Calculated properties

GFN1-xTB (tight binding) run on ordered Ga0.5Al0.5As (#156), -1% biaxial strain in the (0001) plane (remark: without LO-TO splitting) finished: highest-frequency Γ mode without LO–TO splitting = 333 1/cm
DFT (LDA) run on InGa2PBi2 (I-4m2) finished: electronic density of states near the Fermi level (within about 0.2 eV) = 0.145 states/eV per atom
DFT-PBE run on AlIn2Sb3 (#119) finished: compression modulus = 39 GPa
DFT-PBEsol run on CoRuV2Si2 (#166), -1% biaxial strain in the (0001) plane finished: electronic density of states near the Fermi level (within about 0.2 eV) = 0.924 states/eV per atom, energy relative to the unstrained structure = 1.692 meV/atom, ⟨σ∥⟩ (tension positive) = -1.986 GPa
DFT-PBEsol run on YbSiCO (#156), on the lattice of EuSiCO (remark: doubtful) finished: avg. Fermi velocity vF = 2.231 10⁵ m/s
rev-vdW-DF2 run on Si3C2Sn (P3m1), at 8 GPa finished: calculated band-gap energy = 0.00 eV
HSE06@PBE run on SI (#41) finished: calculated band-gap energy = 1.98 eV
DFT (LDA) run on CrPtTe4 (P2/m), at 2 GPa finished: electronic density of states near the Fermi level (within about 0.2 eV) = 0.390 states/eV per atom, spin polarization P close to the Fermi level = 17.89 %, largest local magnetic moment (spin contribution) = 2.703 Bohr magnetons
SevenNet-l3i5 (machine-learned potential) run on double perovskite WCa3O6 finished: volume = 13.4 Å³ per atom [measured: volume 12.91 Å³/atom (diffraction)]
DFT-HSE06 run on MgZn3Se2Te2 (P3m1) finished: calculated band-gap energy = 1.75 eV
rSCAN run on VTi2HfO8 (#3) finished: net spin moment = 0.08 μ_B/atom
PET-MAD-S 1.6 (machine-learned potential) run on SbGa2AlN4 (Pm) finished: volume = 12.5 Å³ per atom
SevenNet-0 (machine-learned potential) run on ordered Hg0.5Zn0.5SnO3 (#146) finished: elastic constant C44 = 5.79 GPa, isotropic Poisson ratio (VRH) = 0.430
MACE-MPA-0 (machine-learned potential) run on Cd5CuO6 (#157) (remark: without LO-TO splitting) finished: highest-frequency Γ mode without LO–TO splitting = 441 1/cm
DFT (LDA) run on Zn5Ge3O8 (#8) finished: calculated band-gap energy = 0.45 eV
PBE+U run on NbCrF6 (#139), +3% biaxial strain in the (001) plane finished: net spin moment = 0.38 μ_B/atom
DFT-PBEsol run on Zr2CN (P4/mmm) finished: electronic density of states near the Fermi level (within about 0.4 eV) = 0.257 states/eV per atom
Stillinger-Weber (force field) run on Zn5S3SeTe (Imm2), -1% biaxial strain in the (001) plane finished: energy relative to the unstrained structure = 1.744 meV/atom, ⟨σ∥⟩ (tension positive) = -1.260 GPa
MACE-MPA-0 (machine-learned potential) run on ordered Al0.5Ga0.5BN2 (#38), +2% uniaxial strain along [001] finished: volume = 8.4 Å³ per atom
DFT-PBE run on BaSrHf2O6 (P4/mmm), +1.6% biaxial strain in the (110) plane finished: calculated minimum direct band gap = 3.855 eV
DFT-PBEsol run on Ga2O3 (#148), -1.2% uniaxial strain along [0001] finished: a = 5.045 angstrom, unit-cell edge length c = 13.74 angstrom, ρ_calc = 6.168 g/cm³, ⟨dNN⟩ = 1.915 angstrom, minimum first-shell coordination distance d_min of O = 1.896 angstrom, distance from oxygen to the furthest atom in its first coordination sphere = 2.163 angstrom [measured: unstrained Ga2O3 (α, corundum, R-3c): density 6.4666 g/cm³]
DFT-PBE run on SnMg2Br6, atomically thin sheet, -3% biaxial strain in its plane finished: VBM depth below vacuum = 6.24 eV
DFT-r2SCAN run on NbTiCSi (#160), on the lattice of HfNbCSi finished: calculated band-gap energy = 0.00 eV
revPBE run on Al3P2As (#44) finished: direction-averaged hole mass mh (harmonic mean) = 0.319 m0
DFT-PBEsol run on PtNbS2Se2 (#44) finished: formation energy per atom = -0.63 eV per atom
HSE06@PBE run on SiWO5 (#107), at 20 GPa finished: calculated minimum direct band gap = 3.940 eV
r2SCAN+rVV10 run on InZnScO4 (#160) finished: direction-averaged hole mass mh (harmonic mean) = 1.901 m0
LAK run on TaW2N3 (Amm2) (remark: doubtful: it includes the strain energy of another functional's geometry) finished: formation energy per atom = -0.45 eV per atom
HSE06@PBE run on ordered Sn0.5Ge0.5C7 (#38) finished: calculated minimum direct band gap = 2.879 eV
optB88-vdW run on SbScSe2Te (#160) finished: calculated band-gap energy = 0.55 eV
PET-OMAD-S (machine-learned potential) run on BaBrI (#216), at 4 GPa finished: Voigt–Reuss–Hill shear modulus = 3.17 GPa, E_VRH = 9.28 GPa, elastic constant C11 = 59.05 GPa, elastic constant C12 = 30.80 GPa, elastic constant C44 = 0.31 GPa
DFT-PBE run on ordered Ga0.4Al0.6As (#160) finished: me* = 0.06 m0